DFT results

When Fe0.8Ni0.2 (alloy) is measured, the saturation moment per atom is 2.22 μB. PBE predicts that Fe4 Ni1 in Fmmm has a net magnetic moment of 1.97 μB per atom.

In experiments on Cu2FeGeS4 (I-42m), the ordered moment is 3.5 μB (for Fe, 4.2 K, powder neutron diffraction). HSE06 predicts that briartite (Cu2FeGeS4) (remark: not the ground state) has a largest spin moment on one atom of 3.369 μB.

HSE06@PBE predicts that a free-standing 2D crystal of In2 S1 Se1 in P3m1 (3L) (remark: doubtful) has an electron affinity of 4.66 eV.

PBE gives Si2N2O in Cmc21 a calculated smallest direct gap of 5.043 eV.

MACE-MPA-0 (machine-learned potential) predicts that a neutral vacant N site (Va_N) (next to 2 Ge and 1 Si) in Ge1 N2 O1 Si1 in P1 (30-atom cell, μi = μi(pure element)) has a formation energy of 2.72 eV.

PBE+D3(BJ) predicts that a free-standing 2D crystal of Ge1 S1 Se1 in P3m1 (1 ML) has a cleavage energy of 0.37 J/m².

LDA gives C1 Ge3 Si4 in R3m a density of states within about 0.4 eV of the Fermi level of 0.099 states/eV per atom.

r2SCAN gives a substitutional As impurity at the Se site (As_Se) (site 5 of 5) in Pt4 S1 Se7 in Pm (7.14% As substitution) a density of states within about 0.4 eV of the Fermi level of 0.173 states/eV per atom.

HSE06@PBE predicts that the (11-20) surface of Ca2NCl in P-3m1 (5.4 Å film) has a calculated smallest direct gap of 1.321 eV.

PET-OMAD-S+D3(BJ) (machine-learned potential) predicts that Al1 Ga1 N1 P1(11-20) in P3m1 (3.5-Å-thick slab) has a surface energy of 0.81 J/m².

AM05 predicts that Al1 As2 In2 Sb1 in Imm2 (remark: doubtful: the gap is so narrow that the bands may be crossed or inverted) has a calculated band gap of 0.07 eV.

Measurements on Cu (Fm-3m) find a volume of 11.81 Å³/atom (diffraction). PBE predicts that Cu in Fm-3m has a volume of 12.0 Å³ per atom.